How well do first-principles methods describe La2Zn3Ge6 (Cmcm)?

Volume
- calculated, r2SCAN: 20.35 Å³/atom
- experiment: 20.20 Å³/atom (293 K, diffraction)